First-principles data

Compound, Space group, System, Theory, Remark, Result, measured
LaTiO3, P3m1, -, GGA-PBEsol, -, V/N 12.9 Å3/atom, LaTiO3 (Pm-3m): volume = 12.05 Å³/atom (diffraction)
Mo, -, 5 GPa, GGA-PBE, -, electronic DOS in a window of about ±0.2 eV centered on the Fermi energy 0.631 states/eV per atom; mean carrier speed at the Fermi energy 7.905 10⁵ m/s, -
BaAuBi, P63/mmc, on the lattice of BaAgBi, MACE-MPA-0 (machine-learned potential), -, isotropic shear modulus μ (Hill approximation) 18.23 GPa; VRH Young's modulus 46.31 GPa; C11 63.41 GPa; C12 26.22 GPa; C13 21.59 GPa; C33 43.28 GPa, -
Fe2CoNi5, Pmmm, -, rev-vdW-DF2, doubtful: it includes the strain energy of another functional's geometry, enthalpy of formation -0.06 eV atom⁻¹, -